DFT results

[PET-MAD-S 1.6 (machine-learned potential)] MgZr3 [I4/mmm], (001) biaxial strain, ε = +1.5%: atomic volume = 22.7 A^3/atom
[r²SCAN] 4H-silicon carbide: atomic volume = 10.3 A^3/atom; vs experiment: SiC (R3m): volume 10.36 Å³/atom (diffraction)
[PET-OMat-S+D3(BJ) (machine-learned potential)] TiSHI [R3m]: c44 = 12.40 GPa, Hill-averaged Poisson ratio = 0.261
[HSE] HfMo2Si2C5 [P3m1], using the TiMo2Si2C5 cell parameters: minimum optical phonon frequency ω_min at the Γ point (imaginary modes negative) = -40.89 cm^-1